First-principles data

Crystal & Space group & Case & Method & Remark & Result & expt. \\
\hline
Li4NiHg2Sn & R3m & -0.8% uniaxial strain along [0001] & r²SCAN & - & volume 16.3 Å³/atom & - \\
Ge$_7$Si$_5$ & P3m1, no. 156 & -1.5% equibiaxial strain in (10$\bar{1}$0) & PBEsol & - & energy relative to the unstrained cell 5.400 meV/atom; mean in-plane stress, positive in tension -2.738 GPa & - \\
CaCuSnO$_4$ & I4mm, no. 107 & - & PBEsol & - & lattice constant a 3.763 Å; lattice constant c 11.53 Å; density 5.827 g/cm³; mean distance to the nearest neighbour 2.043 Å & - \\
NaAu$_4$Sb$_2$ & R$\bar{3}$m, no. 166 & - & SevenNet-0 (machine-learned potential) & - & formation energy -0.18 eV/atom & - \\
SnGe & Pmm2, no. 25 & under uniaxial strain of -3% in the [010] direction, other dimensions fixed & r²SCAN & doubtful & density of states within about 0.2 eV of the Fermi level 0.063 states/eV per atom & - \\
YCo3AlSi & P63/mmc & - & MACE-MPA-0 (machine-learned potential) & - & bulk modulus 143 GPa & - \\
BiAlSe$_3$ & R3c, no. 161 & - & PBEsol & doubtful: it includes the strain energy of another functional's geometry & formation energy -0.52 eV/atom & - \\
RbTe$_2$Se$_6$ & R$\bar{3}$m, no. 166 & - & r²SCAN & - & volume 35.2 Å³/atom & - \\
Ti (titanium) & Im$\bar{3}$m, no. 229 & - & PBE & - & volume 17.2 Å³/atom & volume = 17.68 Å³/atom (298 K, diffraction) \\
ZrO$_2$ (zirconium(IV) oxide) & P4$_2$/nmc, no. 137 & - & GW (G₀W₀@PBE) & - & calculated band gap 5.53 eV & band gap = 5.8 eV (tetragonal) \\
WSeTe & P$\bar{6}$m2, no. 187 & biaxially strained by +3% in the (0001) plane, cell otherwise fixed & vdW-DF-cx & doubtful: the gap is so narrow that the bands may be inverted & hole mass (harmonic mean over directions) 0.773 m_e & - \\
LuCrAsS & P4/nmm & - & PBEsol & - & volume 19.0 Å³/atom & - \\
Zn$_3$SeTe$_2$ & P3m1, no. 156 & +2% equibiaxial strain in (0001) & PBEsol & - & hole mass (harmonic mean over directions) 0.222 m_e; energy relative to the unstrained cell 6.524 meV/atom; mean in-plane stress, positive in tension 2.060 GPa & - \\
ZrNbSi$_2$ & Pm, no. 6 & - & MACE-MPA-0 (machine-learned potential) & - & volume 16.5 Å³/atom & - \\
MoNi & P$\bar{6}$m2, no. 187 & - & PBEsol & - & lowest optical phonon at the zone centre (negative if imaginary) 158.1 cm⁻¹ & - \\
CdSnW2O8 & P2 & - & PBE & - & volume 13.9 Å³/atom & - \\
Ba$_3$NiP$_2$O$_9$ & P6$_3$/mmc, no. 194 & - & PBE+U & - & formation energy -2.68 eV/atom & - \\
CeLaSb$_2$Te$_2$ & P4mm, no. 99 & - & PBEsol & - & formation energy -1.22 eV/atom & - \\
Pd$_2$RuNiGe$_2$ & P$\bar{6}$m2, no. 187 & 5 GPa & RPBE & - & density of states within about 0.2 eV of the Fermi level 0.533 states/eV per atom & - \\
SrFe$_2$TiO$_6$ & R3, no. 146 & - & PBEsol & - & calculated smallest direct gap 0.720 eV & - \\
CdMn$_2$Te$_3$ & P3m1, no. 156 & uniaxial strain ε = +2% along [0001] & HSE06 & - & magnetic moment 0.00 μB/atom & - \\
SnSiGe$_2$ & P3m1, no. 156 & P3m1-type order, 33% pairs of dissimilar atoms & PET-OMAD-S (machine-learned potential) & - & formation energy 0.07 eV/atom & - \\
Na$_2$CoMnO$_4$ & I$\bar{4}$m2, no. 119 & - & PW91 & doubtful & volume 10.5 Å³/atom & - \\
NiPt & P$\bar{6}$m2, no. 187 & - & PBEsol & - & density of states within about 0.2 eV of the Fermi level 1.694 states/eV per atom; mean Fermi velocity 2.458 10⁵ m/s; spin polarisation near the Fermi level -74.31 %; largest spin moment on one atom 0.801 μB; Drude plasma energy (mean over directions) 6.215 eV; Drude plasma energy (in the basal plane) 6.743 eV & Ni0.5Pt0.5 (alloy, Fm-3m): ordered moment = 0.28 μB (for Ni, magnetic diffuse neutron scattering) \\
Ca$_2$BiTaO$_6$ & I4/m, no. 87 & - & LDA & without LO-TO splitting & highest zone-center phonon 823 cm-1 & - \\
NaBeAs & P6$_3$/mmc, no. 194 & - & HSE06@PBE & - & calculated band gap 2.01 eV & - \\
BaTiO3 & R-3 & - & PET-MAD-S 1.6 (machine-learned potential) & - & volume 14.3 Å³/atom & BaTiO3 (R3m): volume = 12.84 Å³/atom (diffraction) \\
CdZnS$_2$ & P$\bar{4}$m2, no. 115 & - & HSE06@PBE & - & calculated smallest direct gap 2.516 eV & - \\
V$_3$CN$_2$ & R32, no. 155 & - & MACE-MPA-0 (machine-learned potential) & - & bulk modulus 329 GPa & - \\
YBaCuFeO$_5$ & P4mm, no. 99 & - & LDA & - & lattice constant a 3.818 Å; lattice constant c 7.361 Å; density 6.586 g/cm³; mean distance to the nearest neighbour 2.039 Å; shortest distance from Fe to its first shell of neighbours 1.834 Å; longest distance from Fe to its first shell of neighbours 1.937 Å & a = 3.871, c = 7.663 Å (powder XRD) \\
SnMoS$_4$ & - & 2D slab, in-plane strain: +1%, biaxial & CHGNet 0.3.0 (machine-learned potential) & - & energy relative to the unstrained cell 1.320 meV/atom; mean in-plane stress, positive in tension 0.697 N/m & - \\
YAlO$_3$ (yttrium monoaluminate) & Imma, no. 74 & 2 GPa & WC & - & volume 10.0 Å³/atom & YAlO3 (P63/mmc) at ambient pressure: volume = 12.34 Å³/atom (diffraction) \\